Calculated properties

At the PBE level, O9Pb3Ti2Zr (Pm) (+1.2% isotropic strain within the (001) plane) (remark: doubtful) shows an average electron effective mass of 1.00 m₀.
At the HSE06@PBE level, NaH4N3C3O4 (P-1) (under uniaxial strain of +2% in the [001] direction) shows a calculated E_gap of 6.2 eV. Experimentally, unstrained NaH4N3C3O4 (P-1) has an optical gap of 5.06 eV (powder, UV/Vis absorption edge).
At the LDA level, a sheet of BiNbSe4 (+1.5% uniaxial strain in its plane, at right angles to a shortest lattice vector) shows an electron work function of 5.7 eV.
According to LDA, CrO6RbV (Imma) (2 GPa) has a lattice parameter a of 6.758 Å, a b lattice parameter of 6.842 Å, a lattice parameter c of 9.631 Å, a volumetric mass density of 4.242 g cm⁻³, a mean distance to the closest neighbouring atom of 1.917 Å and a shortest O–neighbor distance in the first coordination shell of 1.772 Å.
According to r2SCAN, KYS2 (R-3m) has an average electron effective mass of 0.57 m₀.
At the r2SCAN level, STe5Zn6 (P-4m2) shows an average electron effective mass of 0.13 m₀.
At the PET-OMat-S (machine-learned potential) level, tantalum(III) nitride (TaN) (Fm-3m) (in the ZrN lattice) shows a K0 of 214 GPa. In the lab, TaN (P-6m2) shows a bulk modulus of 351 GPa (powder, in situ high-pressure X-ray diffraction).
At the LAK level, Al3BN6Sc2 (P3m1) shows a calculated E_gap of 2.7 eV.